Computed values

With WC, we obtain for Zr10SiAsSb6 (space group P-31m) a N(E) within ~0.4 eV of E_F of 0.494 states/eV per atom. Measurements on GaAl3N4 (alloy, P63mc) find a band gap of 5.2 eV (film, doped, 295 K, photoluminescence). Calculations on GaAl3N4 (space group Cm) (-2.25% biaxial strain in the (001) plane) with HSE06@PBE yield a calculated E_g (direct) of 5.054 eV. Calculations on a sheet of Sn4SSeTe2 with HSE06 (remark: doubtful) yield a valence band maximum below the vacuum level of 4.52 eV. Calculations on trigonal Ga5InN6 (space group P3m1) (+1% isotropic strain within the (0001) plane) with PBE yield a calculated E_g (direct) of 0.712 eV. Calculations on CuAu-ordered In0.5Ga0.5Sb (-2% strain applied along the [110] axis) with PET-OMat-S (machine-learned potential) yield a strain energy E_s of 1.484 meV/atom and a σ (uniaxial, tension positive) of -0.716 GPa. Calculations on tetragonal AgHg2N (space group P4/mmm) with PBEsol yield an elastic constant C44 of -6.76 GPa. Calculations on trigonal TaSnPtS6 (space group P3m1) (under 3 GPa) with r2SCAN yield a N(E) within ~0.2 eV of E_F of 0.221 states/eV per atom. Calculations on NaBaNbBiO6 (space group F-43m) with PBEsol yield a formation energy per atom of -2.14 eV per atom. With PBE0@PBE, we obtain for Ba3Sn2O7 (space group I4/mmm) a calculated VBM–CBM gap of 4.22 eV. With r2SCAN, we obtain for NbWMo2Se8 (space group Imm2) a N(E) within ~0.4 eV of E_F of 0.244 states/eV per atom. Calculations on orthorhombic TaTi2VSi4 (space group Pmm2) with PBE yield a cell volume per atom of 14.7 Å^3/atom. Calculations on NaLiCl2 (space group P4/mmm) (-3% biaxial strain in the (001) plane) with WC yield a strain energy E_s of 8.530 meV/atom and a ⟨σ_∥⟩ (tension positive) of -2.477 GPa.